| Formula | Symmetry | Case | Functional | Remark | Volume [Å³ per atom] | observed |
|---|---|---|---|---|---|---|
| plutonium(III) oxide | P3̄m1 | under uniaxial strain of +2.4% in the [112̄0] direction | MACE-MPA-0 (machine-learned potential) | - | 14.9 | unstrained Pu2O3 (P-3m1): volume = 15.10 Å³/atom (diffraction) |
| calcite-type nickel(II) carbonate | - | under uniaxial strain of -1% in the [11̄00] direction | r²SCAN | not the ground state | 8.9 | unstrained NiCO3 (R-3c): volume = 8.98 Å³/atom (diffraction) |
| LaGaTeSe | Pm | - | GGA-PBEsol | - | 26.2 | - |
| Ti₆Tl₂O | Fm3̄m | - | MS-B86bl | - | 16.4 | - |
| Na3VTe4 | R3m | at 1.5 GPa | r²SCAN | - | 28.9 | - |
| Ir₂PtCu | P4/mmm | - | HSE | - | 13.8 | - |
| KAuCdTe2 | P2/c | - | mBEEF | doubtful: it relaxed to a cell whose proportions differ from the given one's by over 8% | 36.2 | - |
| LuFe₂O₄ | R3̄m | - | SOGGA11 | - | 12.6 | volume = 12.34 Å³/atom (diffraction) |
| sodium hydroselenide | Cc | - | PET-OMAD-S (machine-learned potential) | - | 24.1 | - |
| Ba3Ga2Ge2 | Immm | - | GGA-PBEsol | - | 30.3 | - |
| Au8In2Bi | P-1 | -0.8% biaxial strain in the (100) plane | GGA-PBEsol | - | 19.6 | - |
| bismuth orthoniobate | C2/c | +1.5% equibiaxial strain in (010) | HSE | - | 13.3 | unstrained BiNbO4 (P-1): volume = 13.55 Å³/atom (diffraction) |